Calculated properties

With r2SCAN+rVV10, we obtain for CuMnInSe3 in Cm a volume of 24.4 Å³ per atom. Calculations on Fe4Ni in R-3m with DFT (r2SCAN) yield a shear modulus of 83 GPa and a Young's modulus of 216 GPa. With hybrid DFT (HSE06), we obtain for TaBO4 in I41/amd (remark: without LO-TO splitting) a highest zone-center phonon of 1014 cm⁻¹. With r2SCAN+U+rVV10, we obtain for alpha-MnMoO4 a formation energy of -2.02 eV per atom. When it is measured, the formation enthalpy is -284.8 kcal/mol, or -2.058 eV/atom (298 K, solution calorimetry). Calculations on mcbirneyite (Cu3V2O8) with hybrid DFT (HSE06) yield a theoretical band gap of 3.32 eV. In the lab, it shows a band gap of 2.18 eV (powder, diffuse reflectance). Calculations on the (11-29) surface of Sr2Mg7 in R-3m with DFT (r2SCAN) yield a surface energy of 0.67 J/m². With RPA, on RPBE's structures, we obtain for the (111) surface of Rh2As in Fm-3m an adsorption energy of CO in the RPA of -0.81 eV. With r2SCAN+rVV10, we obtain for Na2CdSe2 in Ibam a formation energy of -1.04 eV per atom. Calculations on In on Cd's site in MgCd3S4 in P-43m with the study of a defect (r2SCAN+rVV10, against HSE06's band edges) yield a defect's formation energy in mid-gap, under the growth that favours it of -0.49 eV. With DFT (r2SCAN), we obtain for Y30Zr6PN35 in Cm (treated as non-magnetic) a formation energy of -1.94 eV per atom. Calculations on the (001) surface of MgAlSiN3 in P21 with HSE06, as a correction to r2SCAN+rVV10 (remark: about 0.5 eV more on a face of like energy) yield an ionisation energy by HSE06 of 5.56 eV and an electron affinity by HSE06 at the most stable face of -0.23 eV. Calculations on CuAsSe in Pnma with DFT (r2SCAN) yield a bulk modulus of 68 GPa. With DFT (r2SCAN), we obtain for the (130) surface of Y3Ir3Al in Cmcm a surface energy of 1.43 J/m². Calculations on CaCu6Ge2 in P4/mmm (compare: mixture) with DFT (PBEsol) yield a volume in PBEsol of 14.48 Å³ per atom and a formation energy in PBEsol of -0.184 eV per atom. Calculations on K2AuBi in Cmcm with DFT (r2SCAN) yield a density of 5.67 g/cm³, an energy above competing phases of -30 meV/atom and a cohesive energy of 2.37 eV/atom. Calculations on CuHgTe2 in I-42d with DFT (r2SCAN) yield a density of 7.30 g/cm³, an energy above competing phases of 30 meV/atom, a cohesive energy of 2.34 eV/atom and a states at Fermi level of 0.62 per eV per atom. Calculations on V_N^0 in SrInN in P4/nmm with DFT (r2SCAN) yield a change of the net moment by a vacancy of 0.00 μB. Calculations on Ca2CuO3 in Immm with DFT (r2SCAN) yield a theoretical least direct gap of 1.34 eV. With DFT (r2SCAN), we obtain for LiCa2FeN2 in P42/mnm a formation energy of -0.76 eV per atom. With r2SCAN+U, we obtain for ilmenite-type MnSnO3 in R-3 a shear modulus of 57 GPa and a Young's modulus of 152 GPa. Calculations on the (10-13) surface of Ni25Si9 in P-3 (no spin) with DFT (r2SCAN) yield a surface energy of 2.31 J/m². Calculations on the (130) facet of Y3GaO in Cmcm with DFT (r2SCAN) yield a surface energy of 1.06 J/m². With hybrid DFT (HSE06), we obtain for Pb4Hf3TiO12 in Pm a theoretical band gap of 3.90 eV. With DFT (PBEsol), we obtain for Hf4AuC2N in R-3m a density of 14.16 g/cm³, an energy above competing phases of 35 meV/atom and a states at Fermi level of 0.43 per eV per atom. Calculations on Ag2Al2Se3S in C2 with DFT (r2SCAN) yield an electronic permittivity by r2SCAN of 5.89. Calculations on Au at infinite dilution in ScHf3N in Pmn21 with DFT (r2SCAN) yield a heat of solution of Au of 0.10 eV, a heat of solution of Au at saturation of 2.24 eV and a change of volume by one atom of Au of -5.5 Å³. With hybrid DFT (HSE06), we obtain for NdHfSbO6 in P312 (remark: 4f moments left out) a magnetic moment of 0.00 μB per atom. With DFT (r2SCAN), we obtain for V_N^0 in Hf4MoC3N2 in R-3m a change of the net moment by a vacancy of 0.00 μB. With DFT (r2SCAN), we obtain for BiTa63N64 in Fm-3m a magnetic moment of 0.00 μB per atom. Calculations on Nb6Mo5Ru in Immm with DFT (r2SCAN) yield a shear modulus of 94 GPa and a Young's modulus of 247 GPa. With DD-r2SCANH with spin-orbit coupling, we obtain for cubic BaZrO3 in Pm-3m an excess of the least direct gap over the band gap by DD-r2SCANH of 0.22 eV. Calculations on Ba15PbHf4Ti12O48 in Cm with hybrid DFT (HSE06) yield a theoretical band gap of 4.28 eV.